{"compound": "indium monoantimonide (InSb)", "system": "+3% biaxial strain parallel to (001)", "method": "LDA", "remark": "without LO-TO splitting", "ω_max(Γ) [cm⁻¹]": 173, "expt.": "unstrained InSb (F-43m): highest zone-centre phonon 184.8 cm⁻¹"}
{"compound": "K2TaSbO6", "space_group": "Fm-3m", "method": "PBE", "remark": "without LO-TO splitting", "ω_max(Γ) [cm⁻¹]": 839}
{"compound": "stannous selenide (SnSe)", "system": "2D sheet, +0.75% in-plane biaxial strain", "method": "PBE", "remark": "without LO-TO splitting", "ω_max(Γ) [cm⁻¹]": 195}
{"compound": "1T-tantalum(IV) selenide", "space_group": "P-3m1", "system": "ε_biax = -4.5% in the (0001) plane, all other strains zero", "method": "LDA", "remark": "without LO-TO splitting", "ω_max(Γ) [cm⁻¹]": 286}
{"compound": "ordered In0.25Ga0.75As", "space_group": "P-4m2", "system": "keeping the InGa3P4 lattice", "method": "PBEsol", "remark": "without LO-TO splitting", "ω_max(Γ) [cm⁻¹]": 297}
{"compound": "PbOS", "space_group": "P4/nmm", "method": "LDA", "remark": "without LO-TO splitting", "ω_max(Γ) [cm⁻¹]": 536}
{"compound": "ordered InP0.5Sb0.5", "space_group": "P3m1", "system": "+1.5% [0001] uniaxial strain", "method": "PBE", "remark": "without LO-TO splitting", "ω_max(Γ) [cm⁻¹]": 271}
{"compound": "TlTe", "space_group": "I4/mcm", "method": "LDA", "remark": "without LO-TO splitting", "ω_max(Γ) [cm⁻¹]": 144}
{"compound": "ordered Ta0.4Nb0.6As", "space_group": "C2/m", "method": "MACE-MPA-0 (machine-learned potential)", "remark": "without LO-TO splitting", "ω_max(Γ) [cm⁻¹]": 237}
{"compound": "HfTiZr2O8", "space_group": "Immm", "system": "on the lattice of HfTiGe2O8", "method": "PET-OMAD-S (machine-learned potential)", "remark": "without LO-TO splitting", "ω_max(Γ) [cm⁻¹]": 953}
{"compound": "WSSe", "system": "2D sheet, +0.8% in-plane biaxial strain", "method": "PET-MAD-S 1.6 (machine-learned potential)", "remark": "without LO-TO splitting", "ω_max(Γ) [cm⁻¹]": 404}
{"compound": "Bi3TiAl2O9", "space_group": "P4/mmm", "method": "SevenNet-l3i5 (machine-learned potential)", "remark": "without LO-TO splitting", "ω_max(Γ) [cm⁻¹]": 697}
{"compound": "α-dialuminum trisulfide", "method": "PBE", "remark": "without LO-TO splitting", "ω_max(Γ) [cm⁻¹]": 483}
{"compound": "anatase hafnium(IV) oxide", "space_group": "I4_1/amd", "method": "PET-OMAD-S (machine-learned potential)", "remark": "without LO-TO splitting", "ω_max(Γ) [cm⁻¹]": 639, "expt.": "HfO2 (P21/c): highest zone-centre phonon 773 cm⁻¹ (Raman scattering)"}
{"compound": "AgInCl4", "space_group": "C2/m", "system": "+1.5% biaxial strain parallel to (100)", "method": "PBE+D3(BJ)", "remark": "without LO-TO splitting", "ω_max(Γ) [cm⁻¹]": 276}
{"compound": "MgAlPO5", "space_group": "P21/c", "method": "PBEsol", "remark": "without LO-TO splitting", "ω_max(Γ) [cm⁻¹]": 1155}
{"compound": "tetragonal CsO2", "space_group": "I4/mmm", "method": "PET-OMAD-S (machine-learned potential)", "remark": "without LO-TO splitting", "ω_max(Γ) [cm⁻¹]": 1187, "expt.": "highest zone-centre phonon 1134 cm⁻¹ (powder, 295 K, Raman)"}
{"compound": "Ta3Ge5", "space_group": "P4/mmm", "method": "PET-OMAD-S (machine-learned potential)", "remark": "without LO-TO splitting", "ω_max(Γ) [cm⁻¹]": 206}
{"compound": "ordered In0.5Ga0.5Se", "space_group": "R3m", "method": "PBE+D3(BJ)", "remark": "without LO-TO splitting", "ω_max(Γ) [cm⁻¹]": 268}
{"compound": "SbAlSe2Te", "space_group": "R3m", "method": "PET-OMAD-S+D3(BJ) (machine-learned potential)", "remark": "without LO-TO splitting", "ω_max(Γ) [cm⁻¹]": 300}
{"compound": "PbSrHf2O6", "space_group": "P4mm", "system": "keeping the PbSrTi2O6 lattice", "method": "SevenNet-0 (machine-learned potential)", "remark": "without LO-TO splitting", "ω_max(Γ) [cm⁻¹]": 882}
{"compound": "RuCoPtCu", "space_group": "P4mm", "method": "SevenNet-0 (machine-learned potential)", "remark": "without LO-TO splitting", "ω_max(Γ) [cm⁻¹]": 275}
{"compound": "R8 Si", "space_group": "R-3", "system": "-1% uniaxial strain along [0001]", "method": "r2SCAN", "remark": "without LO-TO splitting", "ω_max(Γ) [cm⁻¹]": 482, "expt.": "unstrained Si (diamond cubic, Fd-3m): highest zone-centre phonon 520 cm⁻¹ (single crystal, micro-Raman)"}
{"compound": "HgCdSTe", "space_group": "P3m1", "system": "+1.5% uniaxial strain along [11-20]", "method": "Stillinger-Weber (force field)", "remark": "without LO-TO splitting", "ω_max(Γ) [cm⁻¹]": 346}
{"compound": "CdZnSSe", "space_group": "P3m1", "system": "-1.6% uniaxial strain along [0001]", "method": "Stillinger-Weber (force field)", "remark": "without LO-TO splitting", "ω_max(Γ) [cm⁻¹]": 426}
{"compound": "ordered Hf0.5Zr0.5O2", "space_group": "P-4m2", "system": "-0.8% biaxial strain parallel to (110)", "method": "PBEsol", "remark": "without LO-TO splitting", "ω_max(Γ) [cm⁻¹]": 666}
{"compound": "KScTi2O6", "space_group": "Amm2", "method": "SevenNet-0 (machine-learned potential)", "remark": "without LO-TO splitting", "ω_max(Γ) [cm⁻¹]": 744}
{"compound": "cubic trilithium bismuthide", "system": "-2.25% [111] uniaxial strain", "method": "PBE+D3(BJ)", "remark": "without LO-TO splitting", "ω_max(Γ) [cm⁻¹]": 400}
{"compound": "MoNbN2", "space_group": "P4/mmm", "method": "PBEsol", "remark": "without LO-TO splitting", "ω_max(Γ) [cm⁻¹]": 449}
{"compound": "InSbSeTe2", "space_group": "R3m", "method": "LDA", "remark": "without LO-TO splitting", "ω_max(Γ) [cm⁻¹]": 177}
{"compound": "scandium sesquitelluride (Sc2Te3)", "system": "2D sheet, +2% uniaxial strain along the shortest lattice vector", "method": "r2SCAN", "remark": "without LO-TO splitting", "ω_max(Γ) [cm⁻¹]": 248}
{"compound": "SnSi5", "space_group": "P3m1", "system": "+2.4% shear strain between [0001] and [11-20]", "method": "PBEsol", "remark": "without LO-TO splitting", "ω_max(Γ) [cm⁻¹]": 481}